Calculated properties

MACE-MPA-0 (machine-learned potential) gives trigonal Hf6CO (space group P312) a C44 of 59.26 GPa, a Poisson's ratio from the Hill-averaged bulk and shear moduli of 0.311, a polycrystalline longitudinal sound velocity of 4.199 km/s, a transverse wave speed c_T in a polycrystalline solid of 2.201 km/s and a θ_D^el of 281.1 K.
r2SCAN gives hexagonal Zn2InAlO5 (space group P63/mmc) ((0001)-plane biaxial strain: -1%) an ε(0) of 9.3.
SevenNet-0 (machine-learned potential) gives TaNbP2 (space group Imm2) (Imm2 order with 33% unlike pairs) a volume of 16.1 Å^3/atom.
SevenNet-l3i5 (machine-learned potential) predicts that rhombohedral PbCdS2 (space group R-3m) has a volume of 23.8 Å^3/atom.
PBE predicts that t-zirconia has a direction-averaged optical dielectric constant of 5.486 and a n_avg (long-wavelength limit, mean over directions) of 2.342. Experimentally, it has an electronic permittivity of 4.9 (tetragonal, average over directions). Experimentally, ZrO2 (tetragonal, P42/nmc) has a refractive index of 2.05 (film, visible region, approximate).
PBE+U gives orthorhombic Mg2CrBiO6 (space group Cmcm) a lattice parameter a of 8.018 Å, a lattice parameter b of 12.55 Å and a lattice constant c of 5.461 Å.
vdW-DF-C09 gives a sheet of In2SbI (remark: doubtful) an E_vac − E_CBM of 2.44 eV.
r2SCAN predicts that trigonal Li5AgCl6 (space group P-3m1) (-4.5% uniaxial deformation along [1-100]) has a calculated smallest direct gap of 4.080 eV.
vdW-DF2 predicts that Mg2Zn3O5 (space group R3m) (at 8 GPa) has a calculated smallest direct gap of 1.665 eV. When Zn0.6Mg0.4O (alloy, wurtzite, P63mc) is measured, the optical gap is 4.35 eV (film, 298 K, approximate, excitonic absorption edge, barrier layers, optical transmittance).
r2SCAN+D3(BJ) predicts that hexagonal MoReS2Te2 (space group P-6m2) has a DOS near E_F (about ±0.2 eV) of 0.276 states/eV per atom.
LDA predicts that defect chalcopyrite zinc gallium selenide ((001)-plane biaxial strain: +3%) has a volume of 23.4 Å^3/atom.
PBE0@PBE predicts that a two-dimensional (2D) nanosheet of tungsten ditelluride has a calculated smallest direct gap of 2.100 eV.
GFN1-xTB (tight binding) gives monoclinic In2Ga5AlN8 (space group Cm) ((100)-plane biaxial strain: +4.5%) a volume of 14.7 Å^3/atom.
r2SCAN0 gives orthorhombic Sc3BN4 (space group Cmc21) a calculated energy band gap of 2.84 eV.
WC predicts that SrCaZrTiO6 (space group P42/m) (remark: doubtful: it includes the strain energy of another functional's geometry) has an energy difference ΔE with respect to the I-4 ordered configuration of 6.411 meV atom⁻¹.
PBE gives monoclinic WVO4 (space group P21/c) (alternating spin-up and spin-down (001) planes) a ρ of 7.607 g/cm³ and an average nearest-neighbor distance ⟨d_NN⟩ of 1.973 Å.
PBE gives AlH3 (space group R-3c) (at 1.5 GPa) a volume strain ε_V of -4.840 %.
PBEsol gives NiAs-type chromium antimonide (space group P63/mmc) (remark: without LO-TO splitting) a highest optical phonon frequency at Γ of 280 cm⁻¹.
MACE-MPA-0+D3(BJ) (machine-learned potential) predicts that monoclinic ordered Mo0.5W0.5S2 (space group C2/m) ((100)-plane biaxial strain: -1%) has a volume of 17.7 Å^3/atom.
PET-OMAD-S (machine-learned potential) gives orthorhombic ordered Ge0.125Si0.875 (space group Pmm2) a lowest ω_opt(Γ) (< 0 if imaginary) of 100.0 cm⁻¹.
PET-OMAD-S (machine-learned potential) gives tetragonal ordered HgSe0.4Te0.6 (space group I-4m2) a formation enthalpy of -0.15 eV/atom.
LDA gives rhombohedral MoAsBr (space group R3m) (remark: without LO-TO splitting) a highest optical phonon frequency at Γ of 312 cm⁻¹.
PBEsol predicts that wurtzite indium phosphide (uniaxially strained by +3.6% along [0001], zero transverse strain) has an average nearest-neighbor distance ⟨d_NN⟩ of 2.566 Å, a smallest first-neighbour distance of phosphorus of 2.566 Å and a distance from phosphorus to the furthest atom in its first coordination sphere of 2.609 Å.
PBEsol predicts that orthorhombic ordered In0.4Ga0.6Sb (space group Imm2) (-1.2% uniaxial deformation along [100]) has a strain energy of 1.009 meV atom⁻¹ and a σ (uniaxial, tension positive) of -0.854 GPa.
r2SCAN predicts that tetragonal Ca4PBiO (space group I4mm) has a C13 of 24.93 GPa, a C33 of 94.08 GPa and a C44 of 35.03 GPa.
PBEsol gives cubic yttrium nitride (space group F-43m) a formation enthalpy of -1.58 eV/atom. In experiments on YN (Fm-3m), the formation enthalpy is -301 kJ/mol, or -1.56 eV/atom (298 K).
PBE gives orthorhombic Er2Ni3Sn5 (space group Ibam) a lattice parameter a of 10.35 Å, a lattice parameter b of 12.54 Å and a lattice constant c of 6.339 Å.
PBE predicts that kesterite Cu2ZnSnSe4 (space group I-4) (-4.5% uniaxial strain along [001]) has a strain energy of 6.273 meV atom⁻¹ and a σ (uniaxial, tension positive) of -1.731 GPa.
PBE predicts that orthorhombic BST50 (space group Pmm2) has an energy difference ΔE with respect to the Imm2 ordered configuration of -2.471 meV atom⁻¹.
LDA gives monoclinic TiTaMo4 (space group P2/m) ((001)-plane biaxial strain: +1.5%) a volume of 15.6 Å^3/atom.
SevenNet-l3i5 (machine-learned potential) predicts that C15 HfZn2 has a volume of 16.6 Å^3/atom. In experiments on HfZn2 (Fd-3m), the volume is 16.34 Å³/atom (diffraction).
PET-OMAD-S (machine-learned potential) predicts that orthorhombic W2MoO9 (space group Cmmm) ((001)-plane biaxial strain: +1.6%) has a volume of 15.5 Å^3/atom.